First-principles data

Calculations on AlB2-type MgB2 (P6/mmm) with HSE06 yield a mean atomic volume of 9.5 Å^3/atom. Experiment gives it a volume of 9.68 Å³/atom (diffraction). Calculations on niobium tin carbide MAX phase (P6_3/mmc, No. 194) with r2SCAN yield a mean atomic volume of 15.9 Å^3/atom.